compound, space group, system, theory, remark, result, experimental value
hexagonal FeCoPb, P63/mmc, -, GGA-PBEsol, -, formation energy 0.47 eV/atom, -
tetragonal CaZrO3, P4/mbm, -, r²SCAN, -, cell volume per atom 13.2 A^3/atom, CaZrO3 (Pm-3m): volume 12.99 Å³/atom (diffraction)
orthorhombic AgC6F5, Cmcm, applied [001]–[100] shear of +1.12%, PBE0, -, computed band gap Eg 4.88 eV, -
rhombohedral MnCr2SiSe6, R3, "(0001) biaxial strain, ε = +1%", MACE-MPA-0 (machine-learned potential), -, cell volume per atom 20.6 A^3/atom, -
VCuTe2, P21/m, -, PET-OMat-S (machine-learned potential), without LO-TO splitting, highest Γ-point phonon frequency 248 cm⁻¹, -
tetragonal Pb6SiGeO2, P4/mmm, -, HISS, without LO-TO splitting, highest Γ-point phonon frequency 371 cm⁻¹, -
AlO, Imm2, -, HSE, -, cell volume per atom 14.6 A^3/atom, -
orthorhombic Hf2TiCrN4, Pmm2, -, DFT-LDA, -, DOS near EF (about ±0.2 eV) 0.394 states/eV per atom; DOS spin polarization near EF 0.75 %; highest spin magnetic moment among all atomic sites 1.762 Bohr magnetons, -
trigonal TiSn3S2Se4Te2, P3m1, -, SOGGA, -, computed band gap Eg 0.00 eV, -
orthorhombic NbNiPd, Pmmn, -, rMS-RPBEl, -, DOS near EF (about ±0.4 eV) 0.692 states/eV per atom, -
cubic W3Ir, Pm-3n, -, r²SCAN, -, cell volume per atom 15.6 A^3/atom, -
FePdTi2, P4/mmm, -, r²SCAN, "doubtful: the run may have ended in a false, metastable or unconverged electronic or spin state", DOS near EF (about ±0.2 eV) 1.052 states/eV per atom; mean magnitude of the group velocity on the Fermi surface 3.344 10⁵ m/s; highest spin magnetic moment among all atomic sites 0.031 Bohr magnetons, -